At the r²SCAN level, spinel Sn3N4 shows a bulk modulus of 185 GPa. In experiments on Sn3N4 (Fd-3m), the bulk modulus is 158 GPa (powder, high-pressure X-ray diffraction in argon).

According to SCAN, Au (Fm-3m) has a bulk modulus of 167 GPa. When it is measured, the bulk modulus is 173.2 GPa (fcc, 293 K).

At the optB88-vdW level, cubic perovskite KMnF3 (Pm-3m) shows a bulk modulus of 68 GPa. In experiments on it, the bulk modulus is 64.9 GPa (adiabatic).

At the r²SCAN level, C15 CaAl2 (Fd-3m) shows a bulk modulus of 62 GPa. In the lab, it shows a bulk modulus of 47 GPa.

At the optB86b-vdW level, YBCO (Ba2YCu3O7) shows a bulk modulus of 125 GPa. When Ba2YCu3O7 (Pmmm) is measured, the bulk modulus is 103 GPa (oxygen-deficient O7-δ, high-pressure X-ray diffraction).

According to PET-OMat, Reuss's bound at 300 K, on a structure that the potential relaxed and DFT didn't, hausmannite (Mn3O4) has a bulk modulus of 116 GPa. Measurements on it find a bulk modulus of 134 GPa (tetragonal spinel, powder, high-pressure XRD).

According to PBE+D3, Reuss's bound, as under hydrostatic pressure, BaMgF4 (Cmc21) has a bulk modulus of 55 GPa. When BaMgF4 (Cmc21) is measured, the bulk modulus is 60.65 GPa (orthorhombic, 293 K, adiabatic, Hill average of single-crystal constants, ultrasonic pulse).

According to GGA-PBEsol, Mg7Si4O14(OH)2 (C2) has a bulk modulus of 139 GPa. Experimentally, Mg1.75SiH0.5O4 (alloy, hydrous wadsleyite, Imma) has a bulk modulus of 153 GPa (single crystal, 298 K, K0' fixed at 4, X-ray diffraction).

At the BLYP level, cubic BAs (F-43m) shows a bulk modulus of 117 GPa. In experiments on it, the bulk modulus is 148 GPa (cubic).

According to optB88-vdW, dioptase (CuSiO3·H2O) has a bulk modulus of 92 GPa.

At the optB88-vdW level, chalcopyrite ZnGeP2 (I-42d) shows a bulk modulus of 74 GPa. Experiment gives it a bulk modulus of 79 GPa (energy-dispersive x-ray diffraction in a diamond anvil cell).

According to HSEsol, alpha-Cr2O3 has a bulk modulus of 254 GPa. Experiment gives Cr2O3 (R-3c) a bulk modulus of 238 GPa (corundum type, Birch-Murnaghan fit, K' fixed at 4).

According to GGA-PBEsol, half-Heusler ZrNiSn (F-43m) has a bulk modulus of 135 GPa.

At the r²SCAN+D4 level, cubic KZnF3 shows a bulk modulus of 86 GPa. Experimentally, it has a bulk modulus of 77.6 GPa (from measured elastic constants).

At the r²SCAN+D3 level, cubic perovskite BaZrO3 shows a bulk modulus of 167 GPa.

At the vdW-DF2 level, B1 CaSe shows a bulk modulus of 46 GPa. Experiment gives it a bulk modulus of 51 GPa (equation of state).